Simulation summary

TiTaRu2 [P4/mmm], +1% uniaxial strain along [001]
functional: PBE
cell length a: 3.098 Å
lattice constant c: 6.373 Å
volumetric mass density: 11.70 g/cm³
mean nearest-neighbour (NN) spacing: 2.692 Å
smallest first-neighbour distance of ruthenium: 2.674 Å
d_max from Ru to its first coordination shell: 3.305 Å

FeCo2Te4 [C2/m, no. 12], at a pressure of 2.5 GPa
functional: r2SCAN+rVV10
net magnetic moment μ: 0.3 μB/atom

CsNbF6 (cesium hexafluoroniobate) [R-3, no. 148], uniaxial strain ε = -0.5% along [0001]
functional: PBEsol
cell volume per atom: 19 Å³/atom
experiment: unstrained CsNbF6 (R-3): volume = 18.22 Å³/atom (diffraction)

Li4CuFeO4 [P2/m, no. 10]
functional: PBE
remark: doubtful
maximum site-projected spin moment: 2.071 μB

Pd3TeO6 [R3]
functional: r2SCAN
formation energy: -0.4 eV per atom

ordered PbSi2As1.5P1.5, two-dimensional structure
functional: LDA
remark: doubtful
E_vac − E_CBM: 4.5 eV

ordered Ga0.5Al0.5N [P4/mmm, no. 123], biaxial ε∥ = +0.8%, (001) plane
functional: SCAN
cell volume per atom: 9 Å³/atom

LiNbO3-type zinc metastannate
functional: PBE
formation energy: -1.5 eV per atom

ordered Al0.25In0.75Sb0.5As0.5 [Cmm2, no. 35], at a pressure of 3 GPa
functional: PET-OMAD-S (machine-learned potential)
cell volume per atom: 28 Å³/atom

Sb3AlB2P6 [Cm, no. 8], constrained to the Ga3AlB2P6 lattice
functional: PBE
mean nearest-neighbour (NN) spacing: 2.183 Å
average distance from the Sb site to its 4 nearest neighbors: 2.661 Å

InAlAsSb [Pm]
functional: r2SCAN
formation energy: -0.3 eV per atom

Cu6PbO5 [I4mm, no. 107]
functional: MACE-MPA-0 (machine-learned potential)
formation energy: -0.4 eV per atom

CrSnTe3, two-dimensional structure
functional: LDA
net magnetic moment μ: 0.6 μB/atom

BiFeO3 (BFO) [R3m, no. 160]
functional: PBEsol
formation energy: -1.2 eV per atom

α-CsPbI3 [Pm-3m]
functional: r2SCAN
computed electronic band gap: 1.7 eV

PbGa4Te7 [P-3m1, no. 164]
functional: LDA
density of electronic states g(E) within roughly 0.4 eV on either side of the Fermi level: 0.430 states/eV per atom

Na4AuBiS4 [C2/m], -1.2% uniaxial strain along [010]
functional: PBEsol
d_max from Bi to its first coordination shell: 2.753 Å
avg. transverse strain εT: 0.428 %

NbMo3 [Cmmm, no. 65]
functional: LDA+SOC
density of electronic states g(E) within roughly 0.2 eV on either side of the Fermi level: 0.518 states/eV per atom
mean Fermi velocity ⟨vF⟩: 6.976 10⁵ m/s

PbAs2S4 [Pnma], +1.5% biaxial strain in the (010) plane
functional: PBEsol0
computed smallest direct gap: 2.264 eV

NaKNiF4 [I4mm]
functional: LDA+U
maximum site-projected spin moment: 1.752 μB

Cd3SeTe2 [Imm2, no. 44]
functional: PBEsol+D3(BJ)
directional harmonic mean hole mass ⟨1/mh*⟩⁻¹: 0.125 m_0

PtNiGeSi [Pm], +1% biaxial strain in the (010) plane
functional: PBE
computed electronic band gap: 0.0 eV

RbPb2I5 [I4/mcm, no. 140], at a pressure of 6 GPa
functional: PBE+D3(BJ)
computed smallest direct gap: 1.577 eV

rock-salt KCl [Fm-3m]
functional: r2SCAN
remark: without LO-TO splitting
highest Γ-point phonon frequency: 147 cm^-1
experiment: highest zone-centre phonon = 145.4 cm⁻¹

Ge2Sn2S3Se [Pm], at 6 GPa
functional: optB88-vdW
cell volume per atom: 22 Å³/atom

NaGd4MnO8 [Cmmm, no. 65]
functional: PBE+U
cell length a: 5.468 Å
unit-cell edge length b: 12.27 Å
lattice constant c: 5.483 Å

CaTiO3 [Cmcm]
functional: SevenNet-l3i5 (machine-learned potential)
cell volume per atom: 11 Å³/atom
experiment: CaTiO3 (Pnma): volume = 11.17 Å³/atom (298 K, diffraction)

ordered Ba0.5Sr0.5ZrO3 [I-42m, no. 121]
functional: SevenNet-l3i5 (machine-learned potential)
formation energy: -3.2 eV per atom

Cu6InAuS4 [R-3, no. 148]
functional: PBEsol
formation energy: 0.0 eV per atom

Pb2SnSe2Te [I4mm], -2.25% uniaxial strain along [100]
functional: PET-MAD-S 1.6 (machine-learned potential)
cell volume per atom: 31 Å³/atom

InSe (indium monoselenide), two-dimensional structure
functional: PBE+D3(BJ)
directional harmonic mean hole mass ⟨1/mh*⟩⁻¹: 4.772 m_0

ordered Mg0.75Zn0.25O [P-6m2, no. 187]
functional: r2SCAN
cell length a: 3.477 Å
lattice constant c: 8.441 Å
volumetric mass density: 3.802 g/cm³
mean nearest-neighbour (NN) spacing: 2.007 Å